Formula & Symmetry & System & measured & Theory & Remark & Result \\
\hline
orthorhombic CoLi3O4 & Cmmm & - & - & HSE06 & not the ground state & calculated band gap 1.29 eV \\
tetragonal Sb2O2Se & I4/mmm & - & - & PBEsol & - & bulk elastic modulus 95 GPa \\
hexagonal MnSi2 (manganese disilicide) & P6222 & - & - & MACE-MPA-0 (machine-learned potential) & without LO-TO splitting & highest-frequency Γ mode without LO–TO splitting 486 1/cm \\
rhombohedral CrB2 (chromium diboride) & R-3m & - & - & PBEsol & without LO-TO splitting & highest-frequency Γ mode without LO–TO splitting 1061 1/cm \\
rhombohedral SnPbTe2 & R3m & under uniaxial strain of +1.2% in the [1-100] direction & unstrained Pb0.5Sn0.5Te (alloy, cubic rocksalt, Fm-3m): highest zone-centre phonon 29.04 cm⁻¹ (5 K, inelastic neutron scattering) & PBEsol & without LO-TO splitting & highest-frequency Γ mode without LO–TO splitting 127 1/cm \\
BaPdZn2 & R-3m & +1.2% biaxial strain in the (0001) plane & - & optB88-vdW & - & atomic volume 24.6 A^3/atom \\
tetragonal Ga2GeSe & I-42d & constrained to the Ga2GeS lattice & - & HSE06 & - & calculated band gap 1.68 eV \\
monoclinic InHg2AgSe3S & Cm & - & - & r2SCAN+rVV10 & - & formation enthalpy -0.38 eV/atom \\
orthorhombic ordered Mg0.25Hg0.75S0.75Te0.25 & Pmn21 & - & - & r2SCAN+SOC & - & atomic volume 27.1 A^3/atom \\
Ti3GaC & Pm-3m & - & - & PET-OMat-S (machine-learned potential) & - & G_Hill 85.74 GPa; E_VRH 215.9 GPa; elastic stiffness c11 293.7 GPa; elastic stiffness c12 77.14 GPa; elastic stiffness c44 73.30 GPa; Hill-averaged Poisson ratio 0.259 \\
tetragonal AlCuPt2 & P4/mmm & - & - & r2SCAN & - & density of electronic states g(E) within roughly 0.4 eV on either side of the Fermi level 0.200 states/eV per atom \\
tetragonal ZnRuY2 & P4/mmm & - & - & vdW-DF-cx & doubtful & average Fermi velocity 4.682 10⁵ m/s \\